First-principles data

crystal, space group, case, method, remark, result, experimental value
NdMn2In9, Cmmm, -, DFT (PBE), -, volume 23.8 Å³/atom, -
monoclinic Ta2Re2S5Te3, Cm, -, PBE+D3(BJ), -, formation energy -0.66 eV/atom, -
trigonal ordered Sn0.5Ge0.5Se2, P-3m1, -, r²SCAN+D3(BJ), -, volume 24.5 Å³/atom, -
monoclinic ordered W0.375Mo0.625, C2, (001) in-plane biaxial strain of +2.4%, DFT (PBEsol), doubtful, energy relative to the unstrained cell 25.04 meV/atom, -
MgCd2ZnO4, Pm, "+1.6% biaxial strain in the (100) plane, other dimensions held", PBE+D4, -, hole mass (harmonic mean over directions) 0.367 m_e, -
BaNi2As2, C2/m, -, DFT (PBE), -, lattice constant a 12.45 Å; lattice constant b 4.169 Å; lattice constant c 4.183 Å; density 6.553 g/cm³; mean distance to the nearest neighbour 2.571 Å; β of the conventional cell 109.2 °, -
orthorhombic Ge2CO6, C222, -, SevenNet-l3i5 (machine-learned potential), -, formation energy -1.26 eV/atom, -
orthorhombic Li2Sr2PAs, Pmm2, -, PET-MAD-S 1.6 (machine-learned potential), -, shear modulus (Hill average) 27.07 GPa; Young's modulus (Hill average) 66.80 GPa; Poisson's ratio (Hill average) 0.234; longitudinal speed of sound in a polycrystal 4.716 km/s; transverse speed of sound in a polycrystal 2.780 km/s; elastic Debye temperature 321.1 K, -
cubic spinel germanium(IV) nitride, -, -, DFT (PBEsol), -, density 6.528 g/cm³; mean distance to the nearest neighbour 1.924 Å; lattice constant a 8.230 Å; shortest distance from Ge to another atom 1.897 Å, "density = 6.57 g/cm³ (γ, spinel), a = 8.213 Å (γ, spinel)"
TiGePTe2, -, sheet, DFT (PBEsol), without LO-TO splitting, highest zone-center phonon 295 cm-1, -
eta-AuSn4, Ccce, (001) in-plane biaxial strain of -1.5%, DFT (PBEsol), -, lattice constant a 6.450 Å; lattice constant b 11.56 Å; lattice constant c 6.531 Å; density 9.165 g/cm³; mean distance to the nearest neighbour 2.847 Å; shortest distance from Sn to its first shell of neighbours 2.847 Å, "AuSn4 (Ccce): a = 6.547, b = 11.757, c = 6.496 Å (X-ray diffraction, on the paper's own axes); unstrained AuSn4 (Aea2): density = 8.931 g/cm³ (297.8 K, specific gravity of alloy at this composition)"
monoclinic Mg4SnSiO8, P2/m, -, rigid-ion Morse (force field), -, lowest optical phonon at the zone centre (negative if imaginary) -203.3 cm⁻¹, -